Simulation summary

Pd2AuSn2 (P3m1) by r²SCAN => bulk modulus 114 GPa
Li$_{2}$MgTeSe$_{4}$ (Imma, No. 74) by r2SCAN + SOC => valence-band spin-splitting energy 0.00 meV, valence-band spin-splitting constant 0.00 eV Å, spin splitting of the conduction band 0.00 meV, conduction-band spin-splitting coefficient α 0.00 eV Å
Sc$_{4}$AsO$_{2}$ (Cccm, No. 66) by r²SCAN => ⟨q$_{Bader}$⟩(Sc) 1.33 e, ⟨q$_{Bader}$⟩(As) -2.21 e, ⟨q$_{Bader}$⟩(O) -1.45 e
Li$_{2}$CaIrCl$_{8}$ (P-1, No. 2) by r2SCAN+rVV10 => m*$_{DOS}$ (electrons) 12 mₑ, N$_{C}$ (300 K) 1e+21 cm⁻³, spacing of the two lowest conduction bands in the spin channel of the CBM 1.85 eV, effective mass of holes 13 mₑ, m*$_{DOS}$,h 10 mₑ, effective valence band density of states (300 K) 8.2e+20 cm⁻³
Zn3(PO4)2·4H2O (P-1) by r²SCAN => electron effective mass along a direction 21° from [1−10] 0.44 mₑ, effective mass of conduction electrons along a direction inclined 23° to the reciprocal lattice vector a* 0.46 mₑ, electron effective mass at 7° from the c axis 0.50 mₑ
K$_{7}$Au$_{3}$O$_{2}$ (I4/mmm, No. 139) by r²SCAN => enthalpy of formation -0.73 eV atom⁻¹
Eu$_{2}$AmMoO$_{6}$ (P-1, No. 2) by r2SCAN+U (remark: Two compounds that might be among its lowest competing phases, Am5Mo3O16 (structure by analogy, space group Pn-3n, with 96 atoms in its primitive cell) and Eu4Mo4O11 (from the Materials Project, space group Pbam, with 76 atoms in its primitive cell), went uncalculated, so the energy above the hull may be too low) => E$_{hull}$ 76 meV atom⁻¹
Sc$_{3}$Al$_{5}$ (Pnma, No. 62) by r²SCAN => mean atomic volume 18.7 A^3/atom
GaAsSeS$_{3}$ (P1, No. 1) by r²SCAN => r2SCAN gap without SOC 1.59 eV
YTiAsO (P4/nmm, No. 129) by r²SCAN => intraband plasma frequency 3.26 eV, root-mean-square Fermi velocity 3.94 ×10⁵ m/s, product of resistivity and mean free path 18.5 ×10⁻¹⁶ Ω m², lowest Drude plasma frequency 0.42 eV, largest principal value of ω$_{p}$ 3.98 eV, ρ × λ (best axis) 12.4 ×10⁻¹⁶ Ω m²
Li$_{3}$Tl$_{3}$MgBr$_{8}$ (R-3m, No. 166) by r2SCAN+rVV10 => E$_{hull}$ 43 meV atom⁻¹, cohesive energy E$_{c}$ 3.09 eV atom⁻¹, mass density 5.12 g/cc, spin-orbit-corrected formation energy per atom -1.344 eV atom⁻¹
CaZnSi$_{2}$O$_{6}$ (C2/c, No. 15) by r²SCAN => magnitude of the Zn quadrupole coupling constant 27.9 MHz, highest nuclear quadrupole resonance frequency of zinc 8.37 MHz, EFG V$_{zz}$ (Si) -2.60 ×10²¹ V/m², asymmetry parameter η of the Si EFG tensor 0.33
HfP2O6F2 (P-3m1) by HSE => theoretical VBM–CBM gap 6.71 eV
SrAu$_{6}$Ga$_{2}$ (C2/m, No. 12) by r²SCAN => per-atom electron population of the occupied Au(5d) states 9.7, E$_{F}$-referenced center of mass of the occupied Au 5d partial DOS -4.59 eV, per-atom electron population of the occupied Ga(4s) states 1.4, E$_{F}$-referenced center of mass of the occupied Ga 4s partial DOS -6.63 eV, per-atom electron population of the occupied Ga(4p) states 2.4, E$_{F}$-referenced center of mass of the occupied Ga 4p partial DOS -3.97 eV
Lu$_{2}$Cu$_{2}$In (P4/mbm, No. 127) by r²SCAN => CIELAB lightness 79, a* value 5, CIELAB b* 11, colour coordinate C* (CIELAB) 12
Zr5NiAs3 (P63/mcm) by r²SCAN => imaginary part of the interband dielectric function at 0.5 eV 57, imaginary part of the interband dielectric function at 0.75 eV 50, imaginary part of the interband dielectric function at 1 eV 35, imaginary part of the interband dielectric function at 1.25 eV 29, imaginary part of the interband dielectric function at 1.5 eV 21, imaginary part of the interband dielectric function at 2 eV 20